Computed values

## tin in P-62m
mBEEF results
average volume per atom: 26.3 Å³/atom
measured: Sn (I41/amd): volume 27.05 Å³/atom (diffraction)

## Rh3Cu6In2Sn in C2/m
r2SCAN+D3(BJ)-ATM results
average volume per atom: 14.1 Å³/atom

## strontium nitride fluoride in Fd-3m
HSE results
average volume per atom: 18.9 Å³/atom

## intermetallic ZrNbSn in I4/mmm, +1% biaxial strain in the (110) plane
MACE-MPA-0 (machine-learned potential) results
average volume per atom: 21.7 Å³/atom

## Y4SeS3Cl4 in Fmm2
r2SCAN+D3(BJ) results
average volume per atom: 27.0 Å³/atom

## SO2 in Aea2, at 2 GPa
PET-OMAD-S+D3(BJ) (machine-learned potential) results
average volume per atom: 14.8 Å³/atom
measured: SO2 (Aea2) at ambient pressure: volume 18.45 Å³/atom (143 K, diffraction)

## magnesium zinc oxide MgZn2O3 in P3m1
MS-B86bl results
average volume per atom: 12.3 Å³/atom

## Ge2As2Te5 in P-3m1, -0.75% uniaxial strain along [11-20]
LDA results
average volume per atom: 26.4 Å³/atom

## intermetallic Fe3CoMn2 in P4/mmm
LDA results
remark: doubtful
average volume per atom: 9.8 Å³/atom

## molybdenum gallium carbide Mo2GaC in R3m
r2SCAN+rVV10 results
average volume per atom: 13.1 Å³/atom

## aluminum indium arsenide Al5InAs6 in P-31m
HSE results
average volume per atom: 18.9 Å³/atom

## strontium selenide SrSe2 in C2/c
GGA-PBEsol results
average volume per atom: 28.0 Å³/atom